{"formula": "Cu2PbGeS4", "sg": "I-4", "xc": "LDA", "remark": "doubtful: it includes the strain energy of another functional's geometry", "ΔHf [eV/atom]": -0.3}
{"formula": "HfSn2GeO8", "sg": "P2/m", "xc": "GGA-PBE", "theoretical density [g/cc]": 7.164, "average distance from each atom to its closest neighbor [angstrom]": 2.015, "a-axis lattice constant [angstrom]": 4.745, "lattice parameter b [angstrom]": 3.168, "c lattice constant [angstrom]": 9.507, "lattice angle β of the conventional cell [deg]": 90.49}
{"formula": "SrAl2PbO6", "sg": "P4/mmm", "xc": "SevenNet-l3i5 (machine-learned potential)", "cell volume per atom [Å³ per atom]": 11}
{"formula": "AlIn2GaS6", "sg": "R3", "xc": "HSE06@PBE", "calculated Eg (direct) [eV]": 2.035}
{"formula": "LiTiV2O6", "sg": "Cm", "xc": "GGA-PBEsol", "largest local spin magnetic moment μ_spin [Bohr magnetons]": 1.137}
{"formula": "Ba2LaRuO6", "sg": "P-1", "case": "+2% uniaxial strain along [100]", "xc": "WC", "remark": "doubtful: the gap is so narrow that the bands may be crossed or inverted", "calculated Eg [eV]": 0.1}
{"formula": "ErS", "sg": "P6_3/mmc", "xc": "PET-OMat-S (machine-learned potential)", "cell volume per atom [Å³ per atom]": 21, "measured": "ErS (Fm-3m): volume = 20.15 Å³/atom (diffraction)"}
{"formula": "GeSiO4", "sg": "C222_1", "case": "(010) in-plane biaxial strain of +1%", "xc": "MACE-MPA-0 (machine-learned potential)", "minimum optical phonon frequency ω_min at the Γ point (imaginary modes negative) [1/cm]": 42.69}
{"formula": "ZrSnGeSi3N8", "sg": "R3m", "case": "uniaxial strain ε = -1.2% along [0001]", "xc": "PET-OMAD-S (machine-learned potential)", "cell volume per atom [Å³ per atom]": 10}
{"formula": "InGa3Se4", "sg": "P3m1", "xc": "LDA", "calculated Eg [eV]": 0.4}
{"formula": "MoSiC2", "sg": "P6_3mc", "case": "(0001) in-plane biaxial strain of -2%", "xc": "GGA-PBE", "density of electronic states g(E) within roughly 0.2 eV on either side of the Fermi level [states/eV per atom]": 0.414, "energy relative to the unstrained structure [meV per atom]": 14.07, "average in-plane stress (tensile positive) [GPa]": -9.547}
{"formula": "MnI2", "case": "atomically thin sheet, at the lattice parameters of MgI2", "xc": "GGA-PBEsol", "ionization potential (IP) [eV]": 5.4}